1. HfGeSi2O8 in P3m1: revTPSS hole mass (harmonic mean over directions) 1.988 m_e
2. zeta′-Au5Sn, uniaxial [11-20] strain of +2%: RPBE density of states within about 0.2 eV of the Fermi level 0.284 states/eV per atom
3. CuCdGaO3 in P3m1, at p = 12 GPa: r2SCAN+D4 (remark: doubtful: the average over energy may be far from the value at the Fermi level itself, and can even change the other way) density of states within about 0.2 eV of the Fermi level 0.669 states/eV per atom
4. In2CuSn3 in P63/mmc: TPSS (remark: doubtful) density of states within about 0.4 eV of the Fermi level 0.496 states/eV per atom
5. Ga7AlP3As5 in Pm, +2% biaxial strain in the (001) plane, other dimensions held: PBEsol mean distance to the nearest neighbour 2.418 Å, shortest distance from Al to its first shell of neighbours 2.380 Å, longest distance from Al to its first shell of neighbours 2.476 Å
6. GeSe, sheet: HSE06 calculated band gap 1.3 eV
7. ordered GaAs0.25Sb0.75 in Amm2: HSE06 (remark: doubtful: the gap is so narrow that the bands may be crossed or inverted) calculated band gap 0.1 eV; vs experimental value: GaAs0.25Sb0.75 (alloy, F-43m): band gap = 0.68 eV (polycrystal, 300 K, optical)
8. ordered In0.4Ga0.6As in R3m, +3% (0001) biaxial strain: PW91 energy relative to the unstrained cell 16.44 meV/atom, mean in-plane stress, positive in tension 3.160 GPa
9. GaAlN2 in P3m1, P3m1 order with 38% unlike pairs: optB86b-vdW (remark: doubtful: it includes the strain energy of another functional's geometry) energy relative to the P3m1 order with 25% unlike pairs 0.521 meV/atom
10. GeZrO4 in Cmmm, uniaxial [010] strain of +1%: PBEsol calculated smallest direct gap 1.344 eV
11. Ba2CaMoO6 in Fm-3m: revTPSS volume 15 Å³ per atom; vs experimental value: volume = 14.71 Å³/atom (diffraction)
12. TiIr2NbO8 in Cmmm: RPBE calculated band gap 0.0 eV
13. In2B2SbP3 in Fmm2: PBEsol density 5.059 g/cm³, mean distance to the nearest neighbour 2.168 Å, lattice constant a 6.592 Å, lattice constant b 7.632 Å, lattice constant c 12.16 Å, mean distance from the In site to its 4 nearest neighbours 2.662 Å
14. Ta3VO10 in Pm: PBE hole mass (harmonic mean over directions) 2.195 m_e
15. Ga4SbAs2P in P-42m: PET-OMAD-S+D3(BJ) (machine-learned potential) bulk modulus 68 GPa
16. Hf3Nb3C4 in P3m1, at p = 16 GPa: SCAN density of states within about 0.2 eV of the Fermi level 0.500 states/eV per atom
17. AuGaAsCl in I2_12_12_1: rSCAN hole mass (harmonic mean over directions) 0.349 m_e
18. ordered Mg0.5Cd0.5Cl2, sheet, constrained to the MgZnCl4 lattice: PW91 ionization energy 7.9 eV
19. Al4NPAs2 in R3m: PET-OMat-S (machine-learned potential) (remark: without LO-TO splitting) highest zone-center phonon 666 cm⁻¹
20. ordered Rb3P0.5As0.5 in P-6m2: PET-OMat-S (machine-learned potential) formation energy -0.2 eV per atom
21. Pt2CoNi in I-4m2: PBE density of states within about 0.2 eV of the Fermi level 1.154 states/eV per atom, mean Fermi velocity 2.972 10⁵ m/s, spin polarisation near the Fermi level -55.45 %, largest spin moment on one atom 1.842 μB
22. TlGaOSe in Pmm2: MACE-MPA-0 (machine-learned potential) lowest optical phonon at the zone centre (negative if imaginary) 36.03 cm⁻¹
23. Y2ScInN4 in R3m: PET-MAD-S 1.6+D3(BJ) (machine-learned potential) elastic constant C44 95.87 GPa
24. PdH in Fm-3m, +0.8% biaxial strain in the (001) plane: MACE-MPA-0 (machine-learned potential) energy relative to the unstrained cell 0.195 meV/atom, mean in-plane stress, positive in tension 0.422 GPa